Crystal, Space group, Case, Method, Remark, Formation energy [eV per atom], measured
NaAgN2O4, Cm, -, PBE+D3(BJ), -, -0.63, -
NaPtGe3, #107, -, PET-OMat-S (machine-learned potential), -, -0.28, -
Ruddlesden-Popper Ba2SnO4, -, -, LDA, doubtful: it includes the strain energy of another functional's geometry, -2.78, -
WSiC2, #156, -, GGA-PBEsol, -, 0.23, -
MgGePb2N4, #40, -, GGA-PBEsol, -, 0.14, -
MgTiSe3, #8, -, r²SCAN+rVV10, doubtful: it includes the strain energy of another functional's geometry, -1.24, -
NbSiC2, #156, -, r²SCAN, doubtful: it includes the strain energy of another functional's geometry, 0.04, -
OsIrTe4, #10, -, r²SCAN, doubtful: it includes the strain energy of another functional's geometry, -0.05, -
TiV2NbO8, Cmm2, -, GGA-PBEsol, -, -2.71, -
BiCr2SbO6, #146, -, PBE+U, -, -1.97, -
Mg2ZrSiO6, #25, -, GGA-PBEsol, -, -2.68, -
SnMoSe4, P-3m1, -, rev-vdW-DF2, -, -0.29, -
TaNbW2, P2/m, -, GGA-PBEsol, -, -0.06, -
NiGe, #216, -, LDA, -, 0.30, -
Ni5MoO8, #12, -, PBE+U, -, -1.42, -
RbKAl2Br8, #65, -, LDA, -, -1.59, -
Bi3Se4, -, ultrathin sheet, PET-MAD-S 1.6 (machine-learned potential), -, -0.33, -
Ga6As, #166, -, r²SCAN+SOC, doubtful: it includes the strain energy of another functional's geometry, -0.02, -
Li4TaCo3O8, R-3m, -, r²SCAN, doubtful: it includes the strain energy of another functional's geometry, -2.05, -
NbSi7C8, #156, -, GGA-PBEsol, doubtful: it includes the strain energy of another functional's geometry, -0.14, -
TaNb5N6, #187, -, LDA, doubtful: it includes the strain energy of another functional's geometry, -1.54, -
In3NP2, P3m1, -, PET-MAD-S 1.6 (machine-learned potential), -, -0.14, -
RhO2, #141, -, GGA-PBEsol, doubtful, -0.67, "RhO2 (P42/mnm): formation enthalpy -244.9 kJ/mol (powder, 298.15 K, solid-state EMF cell)"
HfSiO4, #65, -, SevenNet-l3i5 (machine-learned potential), -, -2.92, "HfSiO4 (hafnon (zircon structure), I41/amd): formation enthalpy -2050.6 kJ/mol, or -3.5422 eV/atom (298 K, drop solution calorimetry)"
HfSnO4, P-4m2, -, r²SCAN, doubtful: it includes the strain energy of another functional's geometry, -2.82, -
YAl3Te4, I422, -, GGA-PBE, -, -0.37, -
Sr2ZrRuO6, #87, -, GGA-PBEsol, doubtful: it includes the strain energy of another functional's geometry, -2.66, -
HfPtSe2Te2, #10, -, r²SCAN, doubtful: it includes the strain energy of another functional's geometry, -0.77, -
Ga3P2As, #156, -, LDA, -, -0.36, -
Sn5Si6, #15, -, GGA-PBE, doubtful: it includes the strain energy of another functional's geometry, 0.35, -
VWMo2S8, #187, -, optB88-vdW, doubtful: it includes the strain energy of another functional's geometry, -1.11, -
CSi2O6, #5, -, revPBE, -, -1.85, -